DFT results

## BaSrZr2O6 (Pmm2)
rigid-ion Morse (force field) results
remark: doubtful
elastic constant C44: 75.58 GPa
Poisson's ratio (Hill average): 0.263
longitudinal speed of sound in a polycrystal: 7.429 km/s
transverse speed of sound in a polycrystal: 4.212 km/s
elastic Debye temperature: 570.8 K

## TaNbP2 (Pmm2), +0.8% uniaxial strain along [010]
DFT (PBEsol) results
calculated band gap: 0.00 eV

## AlAsGa₂P₂ (P3m1)
MACE-MPA-0 (machine-learned potential) results
shear modulus (Hill average): 41.71 GPa
Young's modulus (Hill average): 107.1 GPa
elastic constant C11: 147.0 GPa
elastic constant C12: 55.83 GPa
elastic constant C13: 46.28 GPa
elastic constant C33: 151.2 GPa

## rhombohedral barium titanate (R3m), (0001) biaxial strain, ε = -2%
GW (G₀W₀@PBEsol) results
calculated smallest direct gap: 4.412 eV
experiment: unstrained BaTiO3 (P4mm): smallest direct gap 3.05 eV (298 K, optical absorption)

## C₃Hf₄N (Cmmm)
PET-OMAD-S (machine-learned potential) results
shear modulus (Hill average): 169.9 GPa
Young's modulus (Hill average): 412.5 GPa

## S₄SnTa, sheet, in-plane strain: +1.2%, biaxial
DFT (PBE) results
remark: doubtful
energy relative to the unstrained cell: 2.447 meV/atom

## Nb3Au (Pm-3n), +1.5% uniaxial strain along [110]
DFT (PBEsol) results
calculated band gap: 0.00 eV
experiment: unstrained Nb3Au (Pm-3n): band gap 0 eV (a metal, no gap)

## B₂GaN₂P (P3m1), under 16 GPa pressure
DFT (PBEsol) results
lattice constant a: 2.933 Å
lattice constant c: 7.286 Å
density: 4.599 g/cm³
mean distance to the nearest neighbour: 1.711 Å
shortest distance from N to its first shell of neighbours: 1.531 Å
longest distance from N to its first shell of neighbours: 1.915 Å

## GeSSe (P3̄m1)
PBE+D3(BJ) results
volume: 20.8 Å³ per atom

## Al₃Co (Pm3̄m), ε_[111] = +1.2%, uniaxial
EAM (force field) results
lowest optical phonon at the zone centre (negative if imaginary): -46.16 cm⁻¹

## GeSeSn₂Te₂ (P3̄m1)
DFT (PBE) results
bulk modulus: 46 GPa

## Br₂PPbSc (P6̄m2)
WC results
remark: doubtful: it includes the strain energy of another functional's geometry
energy of formation: -0.67 eV per atom